DFT results

* aluminum vanadium carbide (AlVC$_2$) [R3m, #160], (11$\bar{2}$0)-oriented surface, film 8.1 angstroms in thickness: PBEsol calculated smallest valence-to-conduction band gap at the same k-point 0.719 eV
* copper hydride (Cu$_2$H) [C2/m, #12], neutral hydrogen-site vacancy, 36-atom supercell: r2SCAN+D3(BJ)-ATM electronic density of states near the Fermi level (within about 0.4 eV) 0.176 states/eV per atom
* ordered Ge$_{0.5}$Si$_{0.5}$O$_2$ [Cmmm, #65], (100)-oriented surface, film 15.3 angstroms in thickness: HSE06@PBE calculated band gap 4.40 eV
* potassium silver arsenide (K$_2$AgAs) [Cmcm, #63]: PBE+D3(BJ) (remark: doubtful: it includes the strain energy of another functional's geometry) heat of formation -0.38 eV per atom
* SnSSe [Imma, #74], neutral selenium antisite on the sulfur site, 24-atom supercell: HSE06@PBE calculated largest energy gap near the Fermi level 1.075 eV, calculated E$_{LUMO}$ − E$_{HOMO}$ 1.075 eV; vs measured: SnSSe (alloy, P-3m1): band gap 1.59 eV (nanostructure, diffuse reflectance)
* ordered Zr$_{0.5}$Ti$_{0.5}$Si [Pmn2$_1$, #31], (100)-oriented surface, film 5.6 angstroms in thickness: WC electronic density of states near the Fermi level (within about 0.2 eV) 0.543 states/eV per atom
* Bi, slab model of the (11$\bar{2}$0) surface, ≈9 Å thick, Bi → Sb substitution at the outermost Bi sites: PBEsol mean nearest-neighbour (NN) spacing 2.902 Å, separation of the outermost nuclei along the surface normal 6.354 Å, nearest-neighbour distance from a substitution site to the rest of the slab 2.979 Å
* LiAlC2O6 [R-3], P substituting for O, 1 in 24: PBE net spin magnetic moment per cell 1 Bohr magnetons, largest local spin magnetic moment μ$_{spin}$ 0.174 Bohr magnetons
* sphalerite (ZnS): PBEsol cell parameter a 5.359 Å; vs measured: a = 5.406 Å (sphalerite, synthetic)
* CdI2-type MgBr$_2$ [P$\bar{3}$m1, #164], 2D sheet, 2-layer slab: HSE06@PBE calculated smallest valence-to-conduction band gap at the same k-point 5.866 eV; vs measured: bulk MgBr2 (P-3m1): band gap 8.2 eV
* ZrV intermetallic [Pm$\bar{3}$m, #221]: PBEsol electronic density of states near the Fermi level (within about 0.4 eV) 1.522 states/eV per atom, spin polarisation near the Fermi level -13.44 %, largest local spin magnetic moment μ$_{spin}$ 1.483 Bohr magnetons
* Nb$_2$CN [Imm2, #44], (100)-oriented surface, film 6.0 angstroms in thickness: PBE electronic density of states near the Fermi level (within about 0.2 eV) 0.693 states/eV per atom
* La2OSeS [Pmn2_1]: SevenNet-l3i5 (machine-learned potential) heat of formation -2.64 eV per atom
* ordered Ta$_{0.5}$Nb$_{0.5}$P [Imm2, #44], (100)-oriented surface, film 8.3 angstroms in thickness: LDA (remark: doubtful: it includes the strain energy of another functional's geometry) surface energy 3.16 J m-2
* Ga$_2$SbBi [R3m, #160], (11$\bar{2}$0)-oriented surface, film 8.9 angstroms in thickness: PBEsol calculated smallest valence-to-conduction band gap at the same k-point 0.427 eV
* sodium lutetium oxide (NaLuO$_2$) [I4$_1$/amd, #141]: PBE0@PBE calculated smallest valence-to-conduction band gap at the same k-point 6.637 eV